Simulation summary

Formula & Symmetry & Theory & E_form [eV/atom] & experiment \\
\hline
In(OH)3 & R-3 & HSE06+D3 & -1.34 & In(OH)3 (Im-3): formation enthalpy -895 kJ/mol (298 K) \\
alpha-molybdenum disilicide & I4/mmm & vdW-DF2 & -0.04 & formation enthalpy -132 kJ/mol (298 K, Knudsen effusion) \\